Computed values

Q: What does PBE+D3(BJ) give for a two-dimensional crystal of CuSnO2 (+2% uniaxial strain along a shortest lattice vector) (remark: doubtful)?
A: The work function is 4.93 eV.

Q: What does PBE+D4 give for GaAlAsSb (R3m) (+1.6% biaxial strain in the (0001) plane)?
A: The volume is 26.7 Å³ per atom.

Task: estimate the CHGNet 0.3.0 (machine-learned potential) result for SrPbTi2O6 (Pmm2) (-0.75% biaxial strain in the (010) plane).
Answer: energy relative to the unstrained cell 0.663 meV/atom and mean in-plane stress, positive in tension -1.100 GPa

In experiments on Pt2Sn3 (P63/mmc), the volume is 21.08 Å³/atom (diffraction).
Q: What does PET-OMat-S (machine-learned potential) give for Pt2Sn3 (P6_3/mmc)?
A: The volume is 22.4 Å³ per atom.

Task: estimate the PET-OMat-S (machine-learned potential) result for IrPtSi2 (Pmm2).
Answer: formation energy -0.57 eV per atom

In the lab, Ag (Fm-3m) shows a density of 10.5 g/cm³ (pure).
Task: estimate the DFT (PBE) result for Ag (Im-3m).
Answer: density 9.996 g/cm³, mean distance to the nearest neighbour 2.855 Å, lattice constant a 3.297 Å and mean distance from the Ag site to its 8 nearest neighbours 2.855 Å

Q: What does PET-MAD-S 1.6+D3(BJ) (machine-learned potential) give for ordered Sn0.25Si0.25Ge0.5 (P3m1) (-1.2% uniaxial strain along [11-20]) (remark: without LO-TO splitting)?
A: The highest zone-center phonon frequency is 392 cm⁻¹.

Q: What does PBE+D3(BJ) give for Bi3Te2Se (P3m1) (-1.6% biaxial strain in the (0001) plane)?
A: The strain normal to the (0001) plane is 1.832 %.

Task: estimate the rev-vdW-DF2 result for Cd4S2SeTe (Pmm2) (at 1.5 GPa).
Answer: longest distance from Se to its first shell of neighbours 2.776 Å and change in volume -4.293 %

When SiC (3C, F-43m) at ambient pressure is measured, the smallest direct gap is 6.0 eV (298 K).
Q: What does DFT (PBE) give for 3C-SiC (at 2.5 GPa)?
A: The calculated smallest direct gap is 4.550 eV.

Measurements on unstrained ZnS (2H, P63mc) find a band gap of 3.91 eV (2 K, gap at Gamma).
Q: What does DFT (r2SCAN) give for hexagonal ZnS (-3.6% biaxial strain in the (11-20) plane, other dimensions held)?
A: The calculated band gap is 2.90 eV.

Q: What does DFT (r2SCAN) give for a two-dimensional crystal of WMoS2Te2 (+1% biaxial strain in its plane)?
A: The mean distance to the nearest neighbour is 2.512 Å, the height between the outermost atoms is 3.636 Å, the shortest distance from Mo to its first shell of neighbours is 2.442 Å and the longest distance from Mo to its first shell of neighbours is 2.735 Å.

Q: What does DFT (PBE) give for BaGe4 (I4/mmm)?
A: The volume is 25.7 Å³ per atom.

Q: What does DFT (r2SCAN) give for NaMn2F7 (Cmmm)?
A: The largest spin moment on one atom is 3.760 μB.

Q: What does DFT (PBEsol) give for ordered Ge0.7Si0.3 (R3m)?
A: The calculated smallest direct gap is 0.500 eV.

Task: estimate the DFT (PBEsol) result for ordered InTe0.5S0.5 (Ima2) (+1.2% biaxial strain in the (001) plane).
Answer: lattice constant a 6.822 Å, lattice constant b 8.225 Å, lattice constant c 8.027 Å, density 5.741 g/cm³, mean distance to the nearest neighbour 2.803 Å and shortest distance from Te to its first shell of neighbours 2.824 Å